Computed values

## NaCl-type SrO, -2% biaxial strain in the (001) plane
HSE06@PBE results
theoretical band gap: 4.94 eV
experimental value: unstrained SrO (NaCl type, Fm-3m): band gap = 6.0 eV (approximate)

## antifluorite Rb2Se, +1.5% biaxial strain in the (001) plane
LDA results
volume: 40.6 Å³ per atom
experimental value: unstrained Rb2Se (Fm-3m): volume = 42.97 Å³/atom (diffraction)

## NbW3 [Pm-3m]
PBEsol results
volume: 16.5 Å³ per atom

## perovskite TaKO3, -3% uniaxial strain along [001]
r2SCAN results
theoretical smallest direct gap: 3.210 eV
experimental value: unstrained TaKO3 (Pm-3m): smallest direct gap = 4.35 eV (single crystal, spectroscopic ellipsometry)